Calculated properties

formula	symmetry	case	functional	result	observed
Mn3Co4Al	I4/mmm	(314) surface	r²SCAN	surface energy per unit area 2.56 J m-2	-
C₂MgN₂TiZr₂	R3̄m, rhombohedral	-	r²SCAN	shear modulus G 153 GPa; Young's modulus 369 GPa	-
PdTi4Te8	P3m1	-	r²SCAN	E_form -0.74 eV atom⁻¹	-
BHfHg	P3̄m1, trigonal	-	r²SCAN	bulk modulus K 135 GPa	-
(101̄0) Se₃TeZn₄ surface	P3m1, trigonal	-	r²SCAN+rVV10	surface energy per unit area 0.44 J m-2	-
(001) Ba₃Cl₂Ho₂O₅ surface	I4/mmm, tetragonal	-	r²SCAN	surface energy per unit area 0.17 J m-2	-
Ti3N2S3	Cmcm	-	HSE06	net spin moment 0.00 μB/atom	-
vanadyl arsenate	Pnma, orthorhombic	-	r²SCAN	cell volume per atom 12.9 A^3/atom	VO(AsO4) (P21/c): volume 11.92 Å³/atom (298 K, diffraction)